## chalcostibite copper antimony disulfide, uniaxial strain ε = -0.8% along [010]
r²SCAN results
average volume per atom: 20.9 A^3/atom
observed: unstrained CuSbS2 (Pnma): volume = 20.69 Å³/atom (diffraction)